Computed values

At the SevenNet-l3i5 (machine-learned potential) level, KNaLi2Se2 (P4mm) shows a single-crystal elastic constant C44 of 9.93 GPa, a ν (Hill average) of 0.289, a polycrystalline P-wave velocity of 3.900 km/s, a transverse wave speed cT in a polycrystalline solid of 2.124 km/s and a Debye temperature (elastic) of 248.6 K.

At the DFT-LDA level, ZrIrSb (F-43m) shows a single-crystal elastic constant C44 of 80.74 GPa, a ν (Hill average) of 0.306, a polycrystalline P-wave velocity of 4.991 km/s, a transverse wave speed cT in a polycrystalline solid of 2.638 km/s and a Debye temperature (elastic) of 322.4 K. Measurements on it find a longitudinal speed of sound of 4.479 km/s (polycrystal, 97% dense, 295 K, ultrasonic measurement), a transverse speed of sound of 2.486 km/s (polycrystal, 97% dense, 295 K, ultrasonic measurement) and a Debye temperature of 297 K (polycrystal, 97% dense, from elastic constants, from ultrasonic sound speeds).

According to PET-OMat-S (machine-learned potential), RbKZn2Sb2 (P-3m1) has a single-crystal elastic constant C44 of 9.90 GPa, a ν (Hill average) of 0.195, a polycrystalline P-wave velocity of 3.339 km/s, a transverse wave speed cT in a polycrystalline solid of 2.054 km/s and a Debye temperature (elastic) of 209.2 K.

According to SevenNet-l3i5 (machine-learned potential), Cs2K2OBr2 (I4/mmm) has a single-crystal elastic constant C44 of 0.62 GPa and a ν (Hill average) of 0.360.

At the GGA-PBEsol level, ZnIn2SnN4 (I-42m) shows a single-crystal elastic constant C44 of 87.51 GPa, a ν (Hill average) of 0.319, a polycrystalline P-wave velocity of 5.676 km/s, a transverse wave speed cT in a polycrystalline solid of 2.926 km/s and a Debye temperature (elastic) of 400.6 K.

According to MACE-MPA-0 (machine-learned potential), Ba2Ag2SnAs (P-6m2) has a single-crystal elastic constant C44 of 20.71 GPa, a ν (Hill average) of 0.263, a polycrystalline P-wave velocity of 3.063 km/s, a transverse wave speed cT in a polycrystalline solid of 1.738 km/s and a Debye temperature (elastic) of 183.3 K.

At the MACE-MPA-0 (machine-learned potential) level, Hf2Zr2N3 (I4/mmm) shows a single-crystal elastic constant C44 of 103.6 GPa, a ν (Hill average) of 0.279, a polycrystalline P-wave velocity of 6.058 km/s, a transverse wave speed cT in a polycrystalline solid of 3.356 km/s and a Debye temperature (elastic) of 466.6 K.

According to GGA-PBEsol, HfMoSn (I4mm) has a single-crystal elastic constant C44 of 90.40 GPa, a ν (Hill average) of 0.275, a polycrystalline P-wave velocity of 4.836 km/s, a transverse wave speed cT in a polycrystalline solid of 2.696 km/s and a Debye temperature (elastic) of 336.2 K.